| crystal | space group | experiment | functional | E_f [eV per atom] |
|---|---|---|---|---|
| MoWTa3C4 | R3m | - | r2SCAN | -0.5 |
| Hg2TeI2 | P41212 | - | r2SCAN+rVV10 | -0.1 |
| LaPS | P21/m | - | r2SCAN+rVV10 | -1.9 |
| AuLaOS | P4/nmm | - | r2SCANh | -2.1 |
| Ag3Sb | Pmmn | formation enthalpy = 0.841 kJ/mol, or 0.00218 eV per atom (extrapolated from 350–500 K, at 298 K, by a solid-state galvanic cell) | PBEsol | 0.0 |
| Y4GeS2Br4 | P-3m1 | - | r2SCAN | -2.0 |
| TmCuAl | Cmcm | - | r2SCAN | -0.4 |
| LuCr2Ge2 | I4/mmm | - | r2SCAN | -0.4 |
| TlPaF6 | Fm-3m | - | r2SCAN | -3.5 |
| InCaKAs2 | I-4m2 | - | HSEsol | -0.7 |
| Mn2YGe2 | I4/mmm | - | r2SCAN | -0.6 |
| WO2I2 | Pnma | - | r2SCAN+rVV10 | -1.4 |